Calculated properties

- Si7C (space group I-42m), at 7.5 GPa: GFN1-xTB (tight binding) calculated band gap 0.49 eV
- RbCdSbBr3Cl3 (space group P1): HSE06 calculated band gap 3.95 eV
- Cl6 Sr1 Th1 (space group R$\bar{3}$, #148): RS-DDH calculated band gap 8.16 eV
- Ag4Cl3Br (space group I-42m), -1.5% uniaxial strain along [001]: r2SCAN-L calculated band gap 1.42 eV
- Bi1 Co1 (space group P6$_{3}$/mmc, #194): LDA calculated band gap 0.00 eV [experimental value: Bi1 Co1 (phase not stated): band gap = 0 eV (a metal, no gap)]
- In2 Mg1 N4 Sn1 (space group I$\bar{4}$2m, #121): WC calculated band gap 0.27 eV
- Au1 Br1 Cs2 (space group R$\bar{3}$m, #166): LDA+SOC calculated band gap 2.69 eV
- Fe1 I1 Na1 O6 (space group P312, #149): GW (G₀W₀@r2SCAN) calculated band gap 1.91 eV
- Co1 Cr1 Ta2 (space group Fm$\bar{3}$m, #225), on the lattice of Ta2CrRu: r2SCAN calculated band gap 0.00 eV
- Hf1 O6 Pd2 (space group P$\bar{3}$1m, #162): HSE06 calculated band gap 2.62 eV
- Ge2 Mg3 O8 Zn1 (space group R$\bar{3}$m, #166): HSE06 calculated band gap 4.45 eV
- Al1 As2 Ga3 P2 (space group P3m1, #156), at 4 GPa: r2SCAN calculated band gap 1.37 eV
- C1 Cl1 F3 (space group Cmc2$_{1}$, #36), at 4 GPa: HSE06+D3 calculated band gap 8.80 eV
- In3 Na3 S4 Se2 (space group C2/m, #12): DD-r2SCANH calculated band gap 3.16 eV
- C1 Si1 Sn2 (space group C2, #5): PBEsol calculated band gap 0.00 eV
- Al1 In2 N3 (space group I$\bar{4}$m2, #119), +0.75% biaxial strain in the (001) plane: M06-HF calculated band gap 7.78 eV
- Al1 As1 N2 Zr4 (space group P$\bar{6}$m2, #187), on the lattice of Ti4AlAsN2: HSE06 calculated band gap 0.00 eV
- Ba2 O6 S1 Sr1 (space group Fm$\bar{3}$m, #225): r2SCANh calculated band gap 5.28 eV
- Au1 Ba2 N1 (space group R3m, #160): LAK calculated band gap 1.17 eV
- ScAsO3 (space group R3m), on the lattice of YAsO3: r2SCAN+D3(BJ)-ATM calculated band gap 4.00 eV
- S3 Sn2 Sr1 (space group C2/m, #12): HSE06 calculated band gap 1.12 eV
- Li6SbO5I (space group F-43m): r2SCAN calculated band gap 2.89 eV
- As2 Ir2 Se1 Te1 (space group P2$_{1}$, #4): rev-vdW-DF2 calculated band gap 0.88 eV
- Al1 K1 S4 Zn2 (space group I$\bar{4}$2m, #121): r2SCAN+D3(BJ)+SOC calculated band gap 2.20 eV
- In3 Mg3 Ni2 Zn1 (space group P$\bar{6}$2m, #189): HSE06 calculated band gap 0.00 eV
- GeSi7 (space group P-4m2), -1.5% uniaxial strain along [001]: WC calculated band gap 0.24 eV
- Tl2Ga2S3Te (space group P3m1), at 1 GPa: HISS+SOC calculated band gap 0.56 eV
- Br3 In1 Li2 (space group P$\bar{4}$m2, #115), at 4 GPa: HSE06 calculated band gap 3.47 eV
- Cl6 Cs1 Na1 Sr2 (space group R3, #146): DD-RSH-CAM calculated band gap 8.72 eV
- Rb2YSbTe4 (space group P2/m): rSCAN calculated band gap 1.44 eV
- monoclinic Cu2SiS3 (space group Cc): HSE06 calculated band gap 2.47 eV [experimental value: band gap = 2.56 eV (powder)]
- Br1 F5 (space group Cmc2$_{1}$, #36): B3PW91 calculated band gap 5.64 eV